InPbTe (space group C2/m) was studied in r2SCAN+rVV10, where its volume equals 37.6 Å³ per atom.
RbGaGeBr6 (space group P312) was studied in MACE-MPA-0 (machine-learned potential), where its volume equals 37.9 Å³ per atom.
Within r2SCAN+D3(BJ)-ATM, Ca2In2S5 (space group No. 164) (-0.8% biaxial strain parallel to (0001)) is found to have a volume of 24.8 Å³ per atom.
Within optB86b-vdW, Zr4Si2CN (space group No. 164) is found to have a volume of 15.7 Å³ per atom.
Na2LiTaO4 (space group No. 8) was studied in DFT-r2SCAN, where its volume equals 11.4 Å³ per atom.
Within PET-OMat-S (machine-learned potential), CrTaF6 (space group No. 225) is found to have a volume of 17.5 Å³ per atom.
MgCd3S2Se2 (space group No. 160) (-1% biaxial strain parallel to (0001)) was studied in PET-OMat-S (machine-learned potential), where its volume equals 21.3 Å³ per atom.
Within DFT-PBEsol, Zr2PtPd (space group No. 65) is found to have a volume of 18.0 Å³ per atom.
Be2ZnHgS4 (space group No. 111) (+1% biaxial strain parallel to (001)) was studied in N12-SX, where its volume equals 18.3 Å³ per atom.
Within r2SCAN+rVV10, Mg2Pb3S5 (space group No. 166) (-2% strain applied along the [1-100] axis) is found to have a volume of 22.5 Å³ per atom.
NiTe (space group No. 166) (-1% strain applied along the [1-100] axis) was studied in r2SCAN+D3(BJ), where its volume equals 20.8 Å³ per atom. Experiment gives unstrained NiTe (P63/mmc) a volume of 18.15 Å³/atom (diffraction).
Within DFT-HSE06, Ni2PbO4 (space group No. 227) is found to have a volume of 11.7 Å³ per atom.
Within DFT-HSE06, B2 PdAl (space group No. 221) (-1.2% biaxial strain parallel to (001)) (remark: doubtful: the k-mesh, or the interpolation on it, may be too coarse) is found to have a volume of 14.1 Å³ per atom.
Within DFT-HSE06, W2N (space group No. 194) is found to have a volume of 12.0 Å³ per atom.
Within MACE-MPA-0 (machine-learned potential), ZrHfNiSi3 (space group No. 38) is found to have a volume of 16.1 Å³ per atom.
TaNbRu4Rh2 (space group No. 123) was studied in DFT-r2SCAN, where its volume equals 14.5 Å³ per atom.
Within DFT-r2SCAN, ZrTi2Ni3Si3 (space group No. 156) (-1.5% biaxial strain parallel to (0001)) is found to have a volume of 14.6 Å³ per atom.
Hf2NbAu (space group No. 123) was studied in DFT-PBEsol, where its volume equals 19.0 Å³ per atom.
Si3C (space group C2/m) (-1.5% biaxial strain in the (001) plane) was studied in PET-OMat-S (machine-learned potential), where its volume equals 14.8 Å³ per atom.
RuSn2 (space group No. 140) (+2% biaxial strain parallel to (110)) was studied in HISS, where its volume equals 19.5 Å³ per atom. Experimentally, unstrained RuSn2 (I4/mcm) has a volume of 19.37 Å³/atom (diffraction).
MgHfN2 (space group No. 166) was studied in SevenNet-l3i5 (machine-learned potential), where its volume equals 11.4 Å³ per atom.
Within DFT-PBEsol, PdAuIn2 (space group No. 225) is found to have a volume of 18.3 Å³ per atom.
CaCu4In (space group No. 216) (+1.5% strain applied along the [001] axis) was studied in PET-OMat-S (machine-learned potential), where its volume equals 16.0 Å³ per atom.
V2Ni (space group No. 69) (+1% biaxial strain parallel to (010)) was studied in r2SCAN-L, where its volume equals 12.4 Å³ per atom.